Simulation summary

Formula	Space group	Case	Functional	Remark	Result	experimental value
ScPd2Ga	P63/mmc	-	PET-OMat-S (machine-learned potential)	without LO-TO splitting	highest zone-center phonon frequency 205 cm⁻¹	-
Zn3Ni2Ge	Fd-3m	Fe at the Ni position, site fraction 1/8	r2SCAN meta-GGA	doubtful	net spin moment of the cell 2.621 μB	-
PtS2O8	C2/m	V substituting for Pt, 1 in 4	rVV10	-	net spin moment of the cell 1 μB; largest spin moment on one atom 0.879 μB	-
TiPt3TeSe7	Cm	two-dimensional structure, 2-layer stack	r²SCAN+D3(BJ)	doubtful	ionization potential 5.5 eV	-
ZnNiIrSr	-	thin (11-20)-oriented layer, ca. 8 Å thick, outermost iridium exchanged for cobalt	HSE06 hybrid DFT	-	density of states within about 0.2 eV of the Fermi level 0.323 states/eV per atom; spin polarisation near the Fermi level -5.69 %; largest spin moment on one atom 1.932 μB	-
MoN	Cmcm	-	PET-OMat-S (machine-learned potential)	-	volume 10 Å³ per atom	MoN (P63mc): volume 10.01 Å³/atom (diffraction)
PtSrTeO6	P312	-	r2SCAN meta-GGA	-	formation energy -1.6 eV per atom	-
ZnCd3Se3Te	Cm	(010) slab, slab thickness = 4.3 Å	PET-OMat-S (machine-learned potential)	-	surface energy 0.2 J/m²	-
GaNi2V	P4/mmm	-	PET-OMat-S (machine-learned potential)	-	lowest optical phonon at the zone centre (negative if imaginary) 139.4 cm⁻¹	-
Fe2As2TeSe	P-1	-	DFT (PBEsol)	-	energy of mixing from FeAsTe and FeAsSe in the P21/c structure 18.46 meV/atom	-
Co2Ni	I4/mmm	-	r2SCAN meta-GGA	-	lattice constant a 2.472 Å; lattice constant c 10.50 Å; density 9.137 g/cm³; mean distance to the nearest neighbour 2.461 Å; shortest distance between two atoms 2.455 Å	-
Si3CGe2	P3m1	-	r2SCAN meta-GGA	-	lattice constant a 3.654 Å; lattice constant c 9.061 Å	-
Al3B2N5	R3m	neutral N vacancy (site 5 of 5), 40-atom cell	WC	doubtful: the moment doesn't fit the electron count, so bands are partly filled on this k-mesh	net spin moment of the cell 0.875 μB; largest spin moment on one atom 0.181 μB	-
Mo3As	Pm-3n	-	RPA@r²SCAN	-	formation energy -0.1 eV per atom	-
rhombohedral CuScO2	-	Pt at the Sc position, site fraction 1/7	revPBE0	doubtful	calculated widest gap near the Fermi level 2.023 eV; calculated gap between filled and empty levels 2.023 eV	undoped CuScO2 (3-layer polytype, R-3m): optical gap 3.88 eV (powder, UV-vis absorption spectra)
Bi2Sr4Sb	I-42d	neutral vacant Sb site, 28-site supercell, all Δμ = 0 relative to the elemental phases	DFT (PBEsol)	-	formation energy 0.9 eV	-
GaZnNi4Hf2	-	thin (10-10)-oriented layer, ca. 10 Å thick, outermost nickel exchanged for cobalt	HSE06 hybrid DFT	-	spin polarisation near the Fermi level 5.57 %; largest spin moment on one atom 1.851 μB	-
Ta5Mo4Co	-	(110) film, about 9 Å thick, with Ru for the outermost Co	BEEF-vdW	-	calculated band gap 0.0 eV	-
AlAg2NaF6	R-3	Sr at the Na position, site fraction 1/4	r2SCAN meta-GGA	-	lattice constant a 5.681 Å; lattice constant c 13.81 Å; mean distance from the doped site to its 6 nearest neighbours 2.394 Å; change in volume per atom 4.006 %	-
InRh3Mg2	P4/mmm	-	r²SCAN+SOC	-	formation energy -0.5 eV per atom	-
ScHfAs	P4/nmm	-	HSE06 hybrid DFT	-	density of states within about 0.4 eV of the Fermi level 0.542 states/eV per atom	-
Mg6InAl	P4/mmm	Cd substituting for Mg (next to 4 In and 8 Mg), 1 in 24	r²SCAN+rVV10	-	substitution energy 0.0 eV	-
Ti2CSb	R-3m	neutral O interstitial, supercell of 28 atoms	HLE17	-	density of states within about 0.4 eV of the Fermi level 0.768 states/eV per atom	-
rock-salt ZrN	Fm-3m	Ca at the Zr position, site fraction 1/27	DFT (PBEsol)	doubtful	substitution energy 1.2 eV	-
Ge8SSe3Te4	Pm	-	DD-r²SCANH+SOC	-	calculated widest gap near the Fermi level 0.697 eV; calculated gap between filled and empty levels 0.697 eV	-
VMoCr2O6	R3	Sb at the Cr position (site 2 of 2), site fraction 1/8	HSE06 hybrid DFT	doubtful: it relaxed to a cell whose proportions differ from the given one's by over 8%	substitution energy 5.2 eV	-
In5P2As3	F222	-	HSE06 hybrid DFT	-	calculated widest gap near the Fermi level 0.710 eV; calculated gap between filled and empty levels 0.710 eV	In5P2As3 (alloy, F-43m): band gap 0.79 eV (film, 77 K, photoluminescence)
Sc8AsP5S2	Immm	-	DFT (PBEsol)	-	density of states within about 0.4 eV of the Fermi level 0.244 states/eV per atom; highest zone-centre vibration of the computed cell 341.3 cm⁻¹; energy of mixing from Sc4As3S and Sc4P3S in the Cmmm structure 4.04 meV/atom	-
Co3Fe2Mn	Cmmm	-	MEAM (force field)	-	volume 11 Å³ per atom	-
Al4TeSe2S	P3m1	-	HSE03	-	calculated widest gap near the Fermi level 1.145 eV; calculated gap between filled and empty levels 1.145 eV	-
Ni5Pt6Mn	P2/m	(001) slab, slab thickness = 12.9 Å	DFT (PBEsol)	-	net magnetic moment 0.7 μB per atom	-
TlLa2NaTe4	P2/m	neutral vacant Tl site, supercell of 32 atoms	HSE06 hybrid DFT	-	calculated widest gap near the Fermi level 1.700 eV; calculated gap between filled and empty levels 0.000 eV	-